DFT results

## CrMn₃Ni₂ [No. 38], biaxially strained by +2.4% in the (001) plane
rMS-RPBEl results
volume: 10.8 Å^3/atom

## Mo₂O₂ICl₇ [No. 1], biaxially strained by +0.75% in the (100) plane
r2SCAN+rVV10 results
volume: 24.4 Å^3/atom

## magnetite (iron(II,III) oxide), -1% uniaxial deformation along [110]
PBEsol results
volume: 10.1 Å^3/atom
lab value: unstrained Fe3O4 (Fd-3m): volume 10.49 Å³/atom (diffraction)

## bismuth trifluoride (BiF₃) [No. 63]
MACE-MPA-0+D3(BJ) (machine-learned potential) results
volume: 13.7 Å^3/atom
lab value: BiF3 (Fm-3m): volume 12.09 Å³/atom (295 K, diffraction)

## Mg2Al2S2Se3 [P-3m1]
rev-vdW-DF2 results
volume: 22.1 Å^3/atom

## aluminum tetraoxycarbide (Al₄CO₄) [No. 36], +1% uniaxial deformation along [001]
PBEsol results
volume: 12.7 Å^3/atom
lab value: unstrained Al4CO4 (Cmc21): volume 12.46 Å³/atom (diffraction)

## Ni₂OCl₂ [No. 141]
r2SCAN results
volume: 16.3 Å^3/atom

## LiScNbCoCu₂Al₃ [No. 6]
r2SCAN results
volume: 15.1 Å^3/atom

## K₂InH₅ [No. 123]
vdW-DF-cx results
volume: 17.7 Å^3/atom

## PdAu₂Zn₅ [No. 139], at 8 gigapascals
PBEsol results
volume: 13.9 Å^3/atom

## TaPt₂Ni [No. 119]
rev-vdW-DF2 results
volume: 14.6 Å^3/atom

## BaAl₂SnO₆ [No. 123]
PET-OMat-S (machine-learned potential) results
volume: 11.1 Å^3/atom